Computed values

## 2H-WSe2 [P63/mmc], under uniaxial strain of -1% in the [1-100] direction
PBE+D3(BJ) results
mean atomic volume: 20 Å³/atom
experiment: unstrained WSe2 (P63/mmc): volume = 20.15 Å³/atom (diffraction)

## ordered In0.75Ga0.25Te [I422], biaxial ε∥ = -1.5%, (110) plane
PET-MAD-S 1.6 (machine-learned potential) results
mean atomic volume: 31 Å³/atom

## CdMn3Se4 [P-3m1], at 1.5 GPa
PBE results
mean atomic volume: 20 Å³/atom

## ZrSe2 [Fm-3m]
PET-OMAD-S (machine-learned potential) results
mean atomic volume: 23 Å³/atom

## MgCd2HgS4 [Amm2]
PBE results
mean atomic volume: 26 Å³/atom

## Ga3Al4P2As5 [Cm], biaxial ε∥ = -2%, (010) plane
GFN1-xTB (tight binding) results
mean atomic volume: 22 Å³/atom

## MoO3 [Pnna]
PET-OMAD-S (machine-learned potential) results
mean atomic volume: 14 Å³/atom
experiment: MoO3 (Pnma): volume = 12.68 Å³/atom (diffraction)

## Au2O [Pn-3m]
WC results
mean atomic volume: 17 Å³/atom

## CdSn5O6 [Cm], under uniaxial strain of +1.5% in the [100] direction
PBE+D3(BJ) results
mean atomic volume: 18 Å³/atom

## cubic CsPbF3 [Pm-3m], -1% biaxial strain in the (001) plane
LDA results
mean atomic volume: 21 Å³/atom
experiment: unstrained CsPbF3 (Pm-3m): volume = 21.77 Å³/atom (diffraction)

## L11 PtCu [R-3m], +1% uniaxial strain along [0001]
MEAM (force field) results
mean atomic volume: 14 Å³/atom

## Au3Ag2In2Sn3 [Pm]
PBEsol results
mean atomic volume: 22 Å³/atom

## LiAsSe2 [C2/m]
PBE+D2 results
mean atomic volume: 21 Å³/atom
experiment: LiAsSe2 (Cc): volume = 21.74 Å³/atom (100 K, diffraction)

## brannerite-type CdV2O6 [C2/m]
PBEsol results
mean atomic volume: 12 Å³/atom
experiment: volume = 12.01 Å³/atom (diffraction)

## Sr2HfSnO6 [P4/m], under uniaxial strain of +0.8% in the [100] direction
PBE results
mean atomic volume: 14 Å³/atom

## antifluorite Na2O, under uniaxial strain of -2.4% in the [111] direction
PET-OMat-S+D3(BJ) (machine-learned potential) results
mean atomic volume: 14 Å³/atom
experiment: unstrained Na2O (Fm-3m): volume = 14.25 Å³/atom (diffraction)

## BAs [P63/mmc]
rev-vdW-DF2 results
mean atomic volume: 18 Å³/atom
experiment: BAs (F-43m): volume = 13.63 Å³/atom (diffraction)

## Zn2In2S5 [P-3m1]
PBE+D3(BJ) results
mean atomic volume: 19 Å³/atom
experiment: Zn2In2S5 (R3m): volume = 22.00 Å³/atom (diffraction)

## SrTiO3 [P4mm], at 10 GPa
PBEsol results
mean atomic volume: 11 Å³/atom
experiment: SrTiO3 (Pm-3m) at ambient pressure: volume = 11.91 Å³/atom (diffraction)

## MnCoNi2 [F-43m]
PET-OMat-S (machine-learned potential) results
mean atomic volume: 11 Å³/atom

## β-quartz GeO2 [P6222], at 4 GPa
PET-OMat-S+D3(BJ) (machine-learned potential) results
mean atomic volume: 16 Å³/atom
experiment: GeO2 (P42/mnm) at ambient pressure: volume = 9.26 Å³/atom (diffraction)

## wurtzite GaP, biaxial ε∥ = +1.5%, (0001) plane
PBEsol results
mean atomic volume: 21 Å³/atom
experiment: unstrained GaP (F-43m): volume = 20.24 Å³/atom (diffraction)

## Au2PbSnO4 [P-3m1]
WC results
mean atomic volume: 17 Å³/atom

## PbO [Fm-3m]
PBE+U results
mean atomic volume: 19 Å³/atom
experiment: PbO (P4/nmm): volume = 19.83 Å³/atom (295 K, diffraction)

## HfSn3Se8 [I-42m], biaxial ε∥ = -1.5%, (001) plane
PET-OMAD-S (machine-learned potential) results
mean atomic volume: 25 Å³/atom

## Zr2Si3C4Ge [R3m]
rev-vdW-DF2 results
mean atomic volume: 14 Å³/atom

## PtPdSi2 [P21/m]
PBE results
mean atomic volume: 15 Å³/atom

## ordered HgS0.5Te0.5 [R-3m]
LDA results
mean atomic volume: 23 Å³/atom

## minrecordite (CaZnC2O6)
r2SCAN results
mean atomic volume: 11 Å³/atom

## ordered W0.25Mo0.75N [Imm2]
LDA results
mean atomic volume: 10 Å³/atom

## CrMn2GaN [P42/mmc]
SevenNet-l3i5 (machine-learned potential) results
mean atomic volume: 11 Å³/atom

## Ba2Co2OS2F2 [I4/mmm]
PBEsol results
mean atomic volume: 17 Å³/atom